DFT results

As measured, unstrained BaCu2S2 (Pnma) has a volume of 19.51 Å³/atom (diffraction). When β-BaCu2S2 (+1.5% axial strain in the [110] direction) is calculated with r²SCAN, the volume is 19 Å³/atom.

We ran vdW-DF2 on potassium niobium oxide (KNbO3) in P4mm ([110]–[001] shear strain: +3.6%) and found that its energy relative to the unstrained cell is 2.438 meV/atom and its shear stress is 2.362 GPa.

When CrAu3 intermetallic in I4/mmm is calculated with PBEsol+SOC, the net moment is 0.0 μB/atom.

When magnesium zinc oxide (MgZn3O4) in Pmc2_1 is calculated with r2SCAN+D4, the hole mass (harmonic mean over directions) is 0.880 m_e.

We ran vdW-DF on manganese boride (Mn5B2) in C2/c and found that its net moment is 0.3 μB/atom.

When Ti3Pt12Cu intermetallic in P4/mmm (keeping the Mn3Pt12Cu lattice) is calculated with LDA, the density of states within about 0.4 eV of the Fermi level is 0.587 states/eV per atom.

When Ta3Nb2WC6 in P3m1 is calculated with PET-OMat-S (machine-learned potential), the lowest optical phonon at the zone centre (negative if imaginary) is 50.06 cm⁻¹.

When TiTa2Fe3 intermetallic in P4/mmm is calculated with mBEEF (remark: doubtful: a reported test of magnetic order or of stability may not show what is said of it), the net moment is 0.4 μB/atom.